DFT results

crystal & symmetry & system & functional & remark & result & measured \\
\hline
GeSiO4 & P321 & -2.4% biaxial strain in the (0001) plane & DFT (r2SCAN) & - & computed smallest valence-to-conduction band gap at the same k-point 4.731 eV & - \\
C40 WSi2 & - & - & WC & doubtful: the gap is so narrow that the bands may be crossed or inverted & computed smallest valence-to-conduction band gap at the same k-point 0.659 eV & - \\
Li2SnWO6 & P4/m & - & DFT-PBEsol & - & computed smallest valence-to-conduction band gap at the same k-point 2.506 eV & - \\
ordered Al0.25Ga0.75P & P-43m & - & GW (G0W0 from PBE) & - & computed smallest valence-to-conduction band gap at the same k-point 2.071 eV & - \\
ordered In0.5Ga0.5P & P3m1 & - & HSE06@PBE & - & computed smallest valence-to-conduction band gap at the same k-point 1.454 eV & In0.5Ga0.5P (alloy, F-43m): band gap 1.9 eV (298 K, direct, random alloy (disordered Ga/In)) \\
WN2 & P-6m2 & - & hybrid DFT (HSE06) & - & computed smallest valence-to-conduction band gap at the same k-point 2.068 eV & - \\
cubic CsSnBr3 & Pm-3m & - & hybrid DFT (HSE06) & - & computed smallest valence-to-conduction band gap at the same k-point 0.916 eV & - \\
Sr2HfPbO6 & Fm-3m & - & HSE06@PBE & - & computed smallest valence-to-conduction band gap at the same k-point 4.364 eV & - \\
ordered AlP0.5As0.5 & P-4m2 & - & HSE06@PBE & - & computed smallest valence-to-conduction band gap at the same k-point 2.130 eV & - \\
Sr2PbHf3O9 & P4/mmm & under +3.6% shear between [100] and [001] & PBE0@PBE & - & computed smallest valence-to-conduction band gap at the same k-point 5.240 eV & - \\
elpasolite Cs2LiYCl6 & - & (110) in-plane biaxial strain of -1% & HSE06@PBE & - & computed smallest valence-to-conduction band gap at the same k-point 6.522 eV & unstrained Cs2LiYCl6 (Fm-3m): band gap 7.5 eV (estimate from optical spectroscopy) \\
GeSi2 & P-3m1 & (0001) in-plane biaxial strain of -2.4% & GFN1-xTB (tight binding) & - & computed smallest valence-to-conduction band gap at the same k-point 0.486 eV & - \\
Na2LiInP2 & P-4m2 & - & HSE03 & - & computed smallest valence-to-conduction band gap at the same k-point 1.002 eV & - \\
ordered In0.5Ga0.5P0.5As0.5 & P3m1 & (0001) in-plane biaxial strain of -2.4% & hybrid DFT (HSE06) & - & computed smallest valence-to-conduction band gap at the same k-point 0.743 eV & - \\
Ge4P2BrCl & - & sheet & DFT (r2SCAN) & - & computed smallest valence-to-conduction band gap at the same k-point 1.501 eV & - \\
ordered ZnSn0.25Ge0.25Si0.5N2 & P1 & (001) in-plane biaxial strain of -2% & HSE06@PBE & - & computed smallest valence-to-conduction band gap at the same k-point 3.492 eV & - \\
Ba3Ti2SnO9 & Amm2 & +2.4% uniaxial strain along [001] & DFT-PBE & - & computed smallest valence-to-conduction band gap at the same k-point 2.675 eV & - \\
cubic GaN & - & - & HSEsol & - & computed smallest valence-to-conduction band gap at the same k-point 2.746 eV & band gap 3.23 eV (zincblende, 298 K) \\
ScIn2GaN4 & P3m1 & at 10 GPa & GW (G0W0 from PBE) & - & computed smallest valence-to-conduction band gap at the same k-point 1.718 eV & - \\
rutile MnF2 & - & - & r2SCANh & - & computed smallest valence-to-conduction band gap at the same k-point 4.298 eV; maximum local spin moment 4.634 μB & band gap 9.0 eV (rutile), ordered moment 5 μB (rutile, for Mn) \\
InGa2P3 & P3m1 & -3.6% biaxial strain in the (11-20) plane & PBE+D4 & - & computed smallest valence-to-conduction band gap at the same k-point 0.812 eV & - \\
half-Heusler TiCoSb & - & 6 GPa & GW (G0W0 from PBE) & - & computed smallest valence-to-conduction band gap at the same k-point 2.144 eV & - \\
AlB2Sb3 & Amm2 & - & DFT (LDA) & - & computed smallest valence-to-conduction band gap at the same k-point 0.580 eV & - \\
SrAl2HfO6 & P4/mmm & - & TPSS & - & computed smallest valence-to-conduction band gap at the same k-point 2.864 eV & - \\